{"formula": "Ti5SnAs6", "sg": "C2/m, no. 12", "xc": "DFT (r2SCAN)", "V/N [Å³/atom]": 18.5}
{"formula": "hcp Cu", "xc": "WC", "V/N [Å³/atom]": 11.5, "measured": "Cu (Fm-3m): volume 11.81 Å³/atom (diffraction)"}
{"formula": "AuCu I", "case": "-1% biaxial strain parallel to (001)", "xc": "DFT (r2SCAN)", "V/N [Å³/atom]": 14.5, "measured": "unstrained AuCu (P4/mmm): volume 14.39 Å³/atom (diffraction)"}
{"formula": "sidorenkite (Na3MnCPO7)", "case": "+1% strain applied along the [001] axis", "xc": "DFT (PBEsol)", "V/N [Å³/atom]": 11.9, "measured": "unstrained Na3MnCPO7 (P21/m): volume 12.01 Å³/atom (300 K, diffraction)"}
{"formula": "ordered Ta0.5Nb0.5C", "sg": "P-6m2, no. 187", "xc": "DFT (PBEsol)", "V/N [Å³/atom]": 11.3}
{"formula": "ordered Hg0.8Cd0.2Se0.2Te0.8", "sg": "I-4, no. 82", "xc": "Stillinger-Weber (force field)", "V/N [Å³/atom]": 32.6}
{"formula": "BaAgAs", "sg": "P63/mmc, no. 194", "xc": "PBE+D3(BJ)", "V/N [Å³/atom]": 27.0, "measured": "volume 27.32 Å³/atom (diffraction)"}
{"formula": "Ag6STeCl2", "sg": "C2, no. 5", "xc": "DFT (PBE)", "V/N [Å³/atom]": 24.6}
{"formula": "Hf2Nb2MoC5", "sg": "R-3m, no. 166", "xc": "DFT (PBE)", "V/N [Å³/atom]": 11.6}
{"formula": "chalcopyrite CuInS2", "sg": "I-42d, no. 122", "xc": "AM05", "V/N [Å³/atom]": 20.9, "measured": "volume 21.04 Å³/atom (diffraction)"}
{"formula": "Ni3Pd", "sg": "Fm-3m", "case": "at 8 GPa", "xc": "MEAM (force field)", "V/N [Å³/atom]": 11.6}
{"formula": "ordered Cs0.5K0.5GeCl3", "sg": "P4/mmm, no. 123", "case": "at 1.5 GPa", "xc": "MACE-MPA-0 (machine-learned potential)", "V/N [Å³/atom]": 28.5}
{"formula": "ordered Si0.5Ge2.5N4", "sg": "Pm, no. 6", "case": "-0.75% strain applied along the [001] axis", "xc": "DFT (PBEsol)", "V/N [Å³/atom]": 12.0}
{"formula": "ordered Ge0.5Si0.5O2", "sg": "I-4, no. 82", "case": "-0.75% biaxial strain parallel to (110)", "xc": "DFT (PBE)", "V/N [Å³/atom]": 15.7}
{"formula": "V2GaO4", "sg": "Fd-3m", "xc": "DFT-LDA", "V/N [Å³/atom]": 9.7}
{"formula": "InCuO", "sg": "Cmme, no. 67", "xc": "DFT (PBEsol)", "remark": "doubtful", "V/N [Å³/atom]": 16.7}
{"formula": "InGa4AlSb6", "sg": "P3m1, no. 156", "xc": "PET-MAD-S 1.6 (machine-learned potential)", "V/N [Å³/atom]": 30.0}
{"formula": "TiWAl2Ni2", "sg": "Imm2, no. 44", "xc": "MACE-MPA-0 (machine-learned potential)", "V/N [Å³/atom]": 13.3}
{"formula": "CuGaW2O8", "sg": "P2, no. 3", "case": "+1.5% biaxial strain parallel to (100)", "xc": "CHGNet 0.3.0 (machine-learned potential)", "V/N [Å³/atom]": 11.4}
{"formula": "brunogeierite (GeFe2O4)", "case": "+0.75% biaxial strain parallel to (111)", "xc": "PET-OMat-S (machine-learned potential)", "V/N [Å³/atom]": 11.1, "measured": "unstrained GeFe2O4 (Fd-3m): volume 10.63 Å³/atom (diffraction)"}
{"formula": "RhCu3", "sg": "Cmmm, no. 65", "case": "-0.75% biaxial strain parallel to (001)", "xc": "DFT (PBE)", "V/N [Å³/atom]": 12.5}
{"formula": "LiAg3O2", "sg": "Ibam", "case": "-1% biaxial strain in the (001) plane", "xc": "DFT (PBE)", "V/N [Å³/atom]": 14.3, "measured": "unstrained LiAg3O2 (Ibam): volume 14.10 Å³/atom (diffraction)"}
{"formula": "Ti3MoN2", "sg": "Imm2", "case": "+1.5% uniaxial strain along [001]", "xc": "DFT (PBEsol)", "V/N [Å³/atom]": 12.3}
{"formula": "willemite-II Si3N4", "case": "at 4 GPa", "xc": "DFT (PBEsol)", "V/N [Å³/atom]": 9.5, "measured": "Si3N4 (P63/m) at ambient pressure: volume 10.39 Å³/atom (200 K, diffraction)"}